Calculated properties

ordered WTe$_{1.5}$Se$_{0.5}$ [Pmn2$_1$, #31], spin polarization neglected
functional: r2SCAN+rVV10
atomic volume: 25 Å3/atom

LiCr$_2$O$_4$ [Pmn2$_1$, #31]
functional: r2SCAN+U
atomic volume: 10 Å3/atom

TlAg$_6$Te$_3$ [P6$_3$, #173]
functional: PBE
atomic volume: 25 Å3/atom

Fe$_2$TiSi [Fm$\bar{3}$m, #225]
functional: r²SCAN
atomic volume: 11 Å3/atom

TlSe [I4/mcm]
functional: HSE06+D3
atomic volume: 27 Å3/atom
measured: volume = 28.02 Å³/atom (diffraction)

Sr$_5$PtCdTl [Fmmm, #69]
functional: r²SCAN
atomic volume: 36 Å3/atom

Li$_2$NiN [P6/mmm, #191]
functional: PBEsol
atomic volume: 11 Å3/atom

Pt$_4$AlSi [R$\bar{3}$m, #166]
functional: r²SCAN
atomic volume: 16 Å3/atom

KMnF$_6$ [C2/m, #12]
functional: r2SCAN+U
atomic volume: 14 Å3/atom

TiPO3F3 [Pca21]
functional: r2SCAN+rVV10
atomic volume: 14 Å3/atom

U$_3$Pt$_3$Ga$_8$ [Immm, #71]
functional: r²SCAN
atomic volume: 19 Å3/atom

Cu$_5$Se$_2$S$_{10}$ [P2/m, #10]
functional: r2SCAN+rVV10
atomic volume: 17 Å3/atom

Ca3RhO6 [P21/c]
functional: r²SCAN
atomic volume: 13 Å3/atom

Rb$_2$Sr$_3$O$_4$ [P$\bar{3}$m1, #164]
functional: r2SCAN+U
atomic volume: 22 Å3/atom

LiClO3 [Pmn21]
functional: r²SCAN
atomic volume: 13 Å3/atom

MgCdSiS$_4$ [I$\bar{4}$, #82]
functional: r2SCAN+rVV10
atomic volume: 22 Å3/atom

Mg(ClO$_4$)$_2$ (magnesium perchlorate) [P$\bar{3}$, #147]
functional: r²SCAN
atomic volume: 14 Å3/atom
measured: Mg(ClO4)2 (P21/c): volume = 12.82 Å³/atom (296 K, diffraction)

Tl$_2$TeBr$_6$ [P4/mnc, #128]
functional: r2SCAN+rVV10
atomic volume: 32 Å3/atom
measured: volume = 33.10 Å³/atom (diffraction)

P2S6Br2 [C2]
functional: r2SCAN+D4
atomic volume: 32 Å3/atom

LiErPtSn [P6$_3$mc, #186]
functional: PBE
atomic volume: 19 Å3/atom

Li$_2$PrZnSb$_2$ [P3m1, #156]
functional: r2SCAN+rVV10
atomic volume: 22 Å3/atom

YCuSe$_2$ [P3m1, #156]
functional: r²SCAN
atomic volume: 23 Å3/atom

cubic perovskite rubidium calcium fluoride
functional: HSE06
atomic volume: 18 Å3/atom
measured: volume = 17.56 Å³/atom (diffraction)

Cs$_9$GdTe$_8$ [I$\bar{4}$, #82]
functional: PBE
atomic volume: 58 Å3/atom

Cs3MnF7 [P4/mbm]
functional: r²SCAN
atomic volume: 20 Å3/atom
measured: volume = 19.84 Å³/atom (diffraction)

BaSrPtH6 [Aea2]
functional: r²SCAN
atomic volume: 13 Å3/atom

Cr$_2$(BO$_3$)F$_3$ [P2/c, #13]
functional: r2SCAN+U
atomic volume: 10 Å3/atom

Ba3CdTe4 [I-43m]
functional: PBE
atomic volume: 37 Å3/atom

Cu$_2$NiO$_3$ [C2/m, #12]
functional: r²SCAN
atomic volume: 10 Å3/atom

Li3Ni3CoO8 [R-3m]
functional: r²SCAN
atomic volume: 9 Å3/atom

Pt$_2$CuSi [Fm$\bar{3}$m, #225]
functional: r²SCAN
atomic volume: 13 Å3/atom

HfBrCl [C2/m, #12]
functional: r2SCAN+rVV10
atomic volume: 23 Å3/atom